Calculated properties

[PBEsol] nickel germanide Ni₅Ge (C2/m, No. 12), biaxial ε∥ = +1%, (100) plane: density of states within about 0.2 eV of the Fermi level = 1.336 states/eV per atom, spin polarisation near the Fermi level = -20.16 %, largest spin moment on one atom = 0.152 μB, energy relative to the unstrained cell = 2.431 meV/atom, mean in-plane stress, positive in tension = 3.660 GPa
[LDA] intermetallic Pd₃Sn (Fm3̄m, No. 225): volume = 15.4 Å³/atom; vs experiment: Pd3Sn (Pm-3m): volume = 15.61 Å³/atom (diffraction)
[PET-OMAD-S (machine-learned potential)] Ca2Ag (I4/mcm): bulk modulus = 30 GPa
[r²SCAN] intermetallic Hf₂Ti₂MoIr₃ (I4̄m2, No. 119), (001) in-plane biaxial strain of +1%, no out-of-plane cell relaxation: mean distance to the nearest neighbour = 2.773 Å, shortest distance from Ti to its first shell of neighbours = 2.772 Å, longest distance from Ti to its first shell of neighbours = 3.240 Å
[r²SCAN] In5N3As2 (C2): density = 6.418 g/cm³, mean distance to the nearest neighbour = 2.272 Å, lattice constant a = 11.95 Å, lattice constant b = 5.445 Å, lattice constant c = 8.489 Å, β of the conventional cell = 134.2 °
[BLYP] intermetallic ScAuLiAl (F4̄3m, No. 216): mean electron mass = 0.77 m_e
[WC] cubic CsPbBr3 (Pm-3m): mean electron mass = 0.19 m_e
[r²SCAN] K7Au5Sb4O16 (P2), on the lattice of K7Ag5Sb4O16: mean electron mass = 0.56 m_e
[RPA@r2SCAN] scandium hafnium nitride ScHfN (P6̄m2, No. 187): energy of formation = -1.26 eV/atom
[PBEsol] W3N (P6322), at 6 GPa: density of states within about 0.2 eV of the Fermi level = 0.521 states/eV per atom
[r²SCAN] tantalum titanium silicide TaTi₃Si₂ (Fmm2, No. 42): volume = 15.6 Å³/atom
[r²SCAN] KPF6 (R-3): hole mass (harmonic mean over directions) = 6.718 m_e